orthorhombic LuFeO3 in Pnma | r²SCAN+U | computed smallest direct gap 2.74 eV [lab value: band gap 2.06 eV (orthorhombic perovskite, powder, UV-vis absorbance)]
hexagonal K3Mn2Br7 in P6_3 | r²SCAN+U+rVV10 | computed smallest direct gap 3.68 eV
PdSeCl in C2/m | hybrid DFT (HSE06) | computed smallest direct gap 1.87 eV
BaLuAuSe3 in Cmcm | hybrid DFT (HSE06) | computed smallest direct gap 2.19 eV
cubic K2SiF6 in Fm-3m | hybrid DFT (HSE06) | computed smallest direct gap 9.59 eV | mass density 2.66 g cm⁻³ | decomposition energy (negative if stable) -76 meV per atom [lab value: optical gap 9.6 eV (powder, 7.3 K, exciton peak in synchrotron VUV luminescence excitation spectrum), density 2.66 g/cm³ (cubic)]
hexagonal LiLuO2 in P6_3mc | hybrid DFT (HSE06) | computed smallest direct gap 5.91 eV | mass density 7.13 g cm⁻³ | decomposition energy (negative if stable) 52 meV per atom
monoclinic Hf(TeO3)2 in P2_1/c | DFT-PBE | computed smallest direct gap 4.08 eV
BaCa2Si3O9 in P-1 | DFT (r2SCAN) | computed smallest direct gap 5.50 eV
monoclinic Tl2SbCl5 in C2 | HSEsol | computed smallest direct gap 3.31 eV | bandgap calculated with spin–orbit coupling (SOC) 3.19 eV | mass density 3.97 g cm⁻³ | decomposition energy (negative if stable) 32 meV per atom
tetragonal Cs2Sr(O2)2 in I-42d | hybrid DFT (HSE06) | computed smallest direct gap 4.45 eV
berlinite (AlPO4) in P3_121 | hybrid DFT (HSE06) | computed smallest direct gap 7.81 eV
hexagonal BeAl2O4 in P6_3mc | PBE0 | computed smallest direct gap 9.37 eV | mass density 3.73 g cm⁻³ | decomposition energy (negative if stable) 32 meV per atom [lab value: BeAl2O4 (Pnma): band gap 9.0 eV (approximate value); BeAl2O4 (chrysoberyl, Pnma): density 3.7 g/cm³ (from specific gravity)]
CsAgCl2 in P4/mbm | hybrid DFT (HSE06) | computed smallest direct gap 3.75 eV
tetragonal NaBiTi2O6 in P4mm | hybrid DFT (HSE06) | computed smallest direct gap 4.16 eV [lab value: Na0.5Bi0.5TiO3 (alloy, R3c): optical gap 3.03 eV (ceramic, direct-gap Tauc plot, UV-visible Tauc plot)]
monoclinic LaAcBiI5 in C2/m | hybrid DFT (HSE06) | computed smallest direct gap 1.24 eV
tetragonal KV2F7 in I4/mmm | r²SCAN+U | computed smallest direct gap 1.56 eV
KO in P-62m | DFT-PBE | computed smallest direct gap 2.17 eV
tetragonal PbBiO2Cl in I4mm | hybrid DFT (HSE06) | computed smallest direct gap 2.85 eV [lab value: PbBiO2Cl (alloy, I4/mmm): band gap 2.55 eV (optical absorption edge)]
rhombohedral TlTaO3 in R3m | hybrid DFT (HSE06) | computed smallest direct gap 2.26 eV
orthorhombic NaHSe in Ama2 | hybrid DFT (HSE06) | computed smallest direct gap 3.32 eV
monoclinic RbTiTaO5 in P2_1/m | DFT (r2SCAN) | computed smallest direct gap 3.71 eV
hexagonal Li2S in P-62m | hybrid DFT (HSE06) | computed smallest direct gap 4.56 eV
Ca2YRuO6 in P21 | DFT (r2SCAN) | computed smallest direct gap 1.61 eV
triclinic BPH2F6 in P1 | hybrid DFT (HSE06) | computed smallest direct gap 9.41 eV
K2S in Fm-3m | hybrid DFT (HSE06) | computed smallest direct gap 3.50 eV
rhombohedral CuCrS2 in R3m | hybrid DFT (HSE06) | computed smallest direct gap 2.24 eV [lab value: CuCrS2 (R3m): smallest direct gap 1.21 eV (nanostructure, UV-vis-NIR absorption)]
orthorhombic BaBiO2F in Cmcm | r²SCANh | computed smallest direct gap 4.27 eV | mass density 6.75 g cm⁻³ | decomposition energy (negative if stable) 127 meV per atom
rhombohedral CsSnF3 in R3m | hybrid DFT (HSE06) | computed smallest direct gap 4.26 eV
monoclinic MnHfO4 in P2/c | r²SCAN+rVV10 | computed smallest direct gap 2.17 eV
orthorhombic YTiO2N in P2_12_12_1 | HSE06+D3 | computed smallest direct gap 2.98 eV | mass density 5.50 g cm⁻³ | decomposition energy (negative if stable) 60 meV per atom
tetragonal Sr4Mn3O8Cl2 in I4/mmm | DFT (r2SCAN) | computed smallest direct gap 0.42 eV
orthorhombic C8O4Se2 in Pnnm | r²SCAN+D4 | computed smallest direct gap 1.45 eV